When Gd3Os2Ge3 (space group Cmcm) is calculated with PBE+U, the a-axis lattice constant is 4.313 Å, the unit-cell parameter b is 11.01 Å and the cell parameter along the c axis is 14.06 Å.

We ran PBEsol on Ta5Ge3 (space group I4/mcm) and found that its a-axis lattice constant is 6.601 Å, its cell parameter along the c axis is 11.97 Å, its density ρ is 14.30 g/cm3, its average nearest-neighbor distance ⟨d$_{NN}$⟩ is 2.621 Å, its shortest Ge–X distance (X in the first shell) is 2.544 Å and its longest Ge bond length in the first coordination shell is 2.993 Å. When it is measured, a = 6.6, c = 12.01 Å (α, tetragonal).

When Al4SbPAs2 (space group Pm) (-1% biaxial strain in the (001) plane) is calculated with PBEsol, the a-axis lattice constant is 6.969 Å, the unit-cell parameter b is 4.023 Å, the cell parameter along the c axis is 7.076 Å, the density ρ is 3.638 g/cm3, the average nearest-neighbor distance ⟨d$_{NN}$⟩ is 2.439 Å and the shortest Sb–X distance (X in the first shell) is 2.573 Å.

When Zn2SnGeO6 (space group R3) (+2.4% biaxial strain in the (0001) plane) is calculated with LDA, the a-axis lattice constant is 5.224 Å, the cell parameter along the c axis is 13.36 Å, the density ρ is 6.598 g/cm3, the average nearest-neighbor distance ⟨d$_{NN}$⟩ is 1.951 Å, the shortest Ge–X distance (X in the first shell) is 1.895 Å and the longest Ge bond length in the first coordination shell is 1.966 Å.

We ran PBE on ordered BaTiSe$_{1.5}$Te$_{1.5}$ (space group P$\bar{6}$m2, #187) (under an applied pressure of 2 GPa) and found that its a-axis lattice constant is 7.274 Å, its cell parameter along the c axis is 6.156 Å, its density ρ is 5.829 g/cm3, its average nearest-neighbor distance ⟨d$_{NN}$⟩ is 2.835 Å and its mean bond length between the Ti site and its 8 nearest neighbours is 2.764 Å.

We ran PBEsol on MnP-type NiSi (space group Pnma, #62) and found that its a-axis lattice constant is 5.081 Å, its unit-cell parameter b is 3.376 Å, its cell parameter along the c axis is 5.506 Å, its density ρ is 6.103 g/cm3, its average nearest-neighbor distance ⟨d$_{NN}$⟩ is 2.264 Å and its shortest Si–X distance (X in the first shell) is 2.264 Å. In experiments on it, a = 5.175, b = 3.332, c = 5.609 Å (diffraction, on the paper's own axes) and the density is 5.86 g/cm³ (B31 (MnP type)).

We ran PBEsol on an ultrathin sheet of ordered GeS$_{0.5}$Se$_{0.5}$ and found that its a-axis lattice constant is 3.846 Å, its unit-cell parameter b is 4.062 Å, its average nearest-neighbor distance ⟨d$_{NN}$⟩ is 2.440 Å and its separation of the outermost nuclei along the surface normal is 2.488 Å.

When V$_3$C$_2$F (space group P$\bar{4}$m2, #115) (biaxial ε$_∥$ = -2.4%, (001) plane) is calculated with PBE, the a-axis lattice constant is 2.711 Å, the cell parameter along the c axis is 8.236 Å, the density ρ is 5.374 g/cm3, the average nearest-neighbor distance ⟨d$_{NN}$⟩ is 2.094 Å, the shortest V–X distance (X in the first shell) is 2.061 Å and the longest V bond length in the first coordination shell is 2.212 Å.

We ran PBEsol on LiLaZnAs$_2$ (space group Pmmm, #47) (under an applied pressure of 5 GPa) and found that its a-axis lattice constant is 4.002 Å, its unit-cell parameter b is 3.897 Å, its cell parameter along the c axis is 5.914 Å, its density ρ is 6.500 g/cm3, its average nearest-neighbor distance ⟨d$_{NN}$⟩ is 2.656 Å and its mean bond length between the Zn site and its 8 nearest neighbours is 2.665 Å.

When SmFeSn (space group Pnma, #62) is calculated with PBE, the a-axis lattice constant is 7.569 Å, the unit-cell parameter b is 4.666 Å and the cell parameter along the c axis is 7.537 Å.

When MgBe$_2$P$_2$ (space group P$\bar{3}$m1, #164) (ε_[11$\bar{2}$0] = -2.4%, uniaxial) is calculated with LDA, the a-axis lattice constant is 3.594 Å, the cell parameter along the c axis is 6.154 Å, the density ρ is 2.554 g/cm3, the average nearest-neighbor distance ⟨d$_{NN}$⟩ is 2.251 Å, the shortest Be–X distance (X in the first shell) is 2.157 Å and the longest Be bond length in the first coordination shell is 2.206 Å. When unstrained MgBe2P2 (P-3m1) is measured, a = 3.65, c = 6.222 Å (Guinier X-ray powder diffraction).

When AgAlSeS (space group I2$_1$2$_1$2$_1$, #24) is calculated with PBEsol, the a-axis lattice constant is 5.685 Å, the unit-cell parameter b is 5.843 Å, the cell parameter along the c axis is 10.74 Å, the density ρ is 4.575 g/cm3, the average nearest-neighbor distance ⟨d$_{NN}$⟩ is 2.363 Å and the shortest Al–X distance (X in the first shell) is 2.276 Å.

When Ga$_3$B$_3$N$_5$As (space group P3m1, #156) (biaxial ε$_∥$ = -1.6%, (0001) plane) is calculated with PBE+D3(BJ), the a-axis lattice constant is 2.756 Å, the cell parameter along the c axis is 17.59 Å, the density ρ is 5.545 g/cm3, the average nearest-neighbor distance ⟨d$_{NN}$⟩ is 1.746 Å, the shortest As–X distance (X in the first shell) is 2.445 Å and the longest As bond length in the first coordination shell is 2.445 Å.

When Co$_3$PtNi$_3$ (space group R3m, #160) (ε_[0001] = -1%, uniaxial) is calculated with PBEsol, the a-axis lattice constant is 2.547 Å, the cell parameter along the c axis is 42.02 Å, the density ρ is 11.57 g/cm3, the average nearest-neighbor distance ⟨d$_{NN}$⟩ is 2.442 Å, the shortest Ni–X distance (X in the first shell) is 2.418 Å and the longest Ni bond length in the first coordination shell is 2.629 Å.

We ran PBEsol on LiZrPt$_2$ (space group Fm$\bar{3}$m, #225) (under an applied pressure of 4 GPa) and found that its a-axis lattice constant is 6.292 Å, its density ρ is 13.02 g/cm3, its average nearest-neighbor distance ⟨d$_{NN}$⟩ is 2.724 Å, its shortest Zr–X distance (X in the first shell) is 2.724 Å, its longest Zr bond length in the first coordination shell is 2.724 Å and its (V − V$_0$)/V$_0$ is -2.413 %.

When H2HgSnO4 (space group Pmc21) ((001) in-plane biaxial strain of +2%) is calculated with r2SCAN, the a-axis lattice constant is 3.337 Å, the unit-cell parameter b is 5.013 Å, the cell parameter along the c axis is 10.82 Å, the density ρ is 7.071 g/cm3, the average nearest-neighbor distance ⟨d$_{NN}$⟩ is 1.450 Å and the shortest Hg–X distance (X in the first shell) is 2.282 Å.

We ran PBEsol on MnVAs$_2$ (space group P$\bar{3}$m1, #164) and found that its a-axis lattice constant is 3.459 Å, its cell parameter along the c axis is 5.777 Å, its density ρ is 7.096 g/cm3 and its average nearest-neighbor distance ⟨d$_{NN}$⟩ is 2.448 Å.

When Si$_4$Ge$_3$C (space group P$\bar{4}$3m, #215) (ε_[111] = -0.5%, uniaxial) is calculated with PBE, the a-axis lattice constant is 5.293 Å, the density ρ is 3.832 g/cm3, the average nearest-neighbor distance ⟨d$_{NN}$⟩ is 2.164 Å, the shortest C–X distance (X in the first shell) is 2.027 Å, the longest C bond length in the first coordination shell is 2.033 Å and the mean transverse normal strain is 0.089 %.

We ran PBEsol on fcc ScH$_2$ and found that its a-axis lattice constant is 4.728 Å, its density ρ is 2.951 g/cm3 and its average nearest-neighbor distance ⟨d$_{NN}$⟩ is 2.047 Å. Measurements on it find a = 4.783 Å (298 K, X-ray powder diffraction) and a density of 2.851 g/cm³ (CaF2 type, 298 K).

When RbVCrO6 (space group Imma) (6 GPa) is calculated with LDA, the a-axis lattice constant is 6.703 Å, the unit-cell parameter b is 6.779 Å, the cell parameter along the c axis is 9.546 Å, the density ρ is 4.355 g/cm3, the average nearest-neighbor distance ⟨d$_{NN}$⟩ is 1.904 Å and the shortest O–X distance (X in the first shell) is 1.762 Å.

We ran PBE+D3(BJ) on ordered InSe$_{0.75}$S$_{0.25}$ (space group P3m1, #156) and found that its a-axis lattice constant is 3.987 Å, its cell parameter along the c axis is 16.42 Å, its density ρ is 5.351 g/cm3, its average nearest-neighbor distance ⟨d$_{NN}$⟩ is 2.624 Å, its shortest Se–X distance (X in the first shell) is 2.644 Å and its longest Se bond length in the first coordination shell is 2.647 Å.

When W5Mo3 (space group P2) (at 8 GPa) is calculated with r2SCAN, the a-axis lattice constant is 2.716 Å, the unit-cell parameter b is 8.894 Å, the cell parameter along the c axis is 5.205 Å, the density ρ is 16.18 g/cm3, the average nearest-neighbor distance ⟨d$_{NN}$⟩ is 2.715 Å and the shortest Mo–X distance (X in the first shell) is 2.714 Å.

When Sn2GeSiO8 (space group Cmmm) is calculated with PBEsol, the a-axis lattice constant is 6.362 Å, the unit-cell parameter b is 6.491 Å, the cell parameter along the c axis is 6.021 Å, the density ρ is 6.226 g/cm3, the average nearest-neighbor distance ⟨d$_{NN}$⟩ is 1.865 Å and the shortest Sn–X distance (X in the first shell) is 2.025 Å.

We ran PBEsol on a sheet of SnSe and found that its a-axis lattice constant is 4.238 Å, its unit-cell parameter b is 4.242 Å, its average nearest-neighbor distance ⟨d$_{NN}$⟩ is 2.687 Å and its separation of the outermost nuclei along the surface normal is 2.704 Å.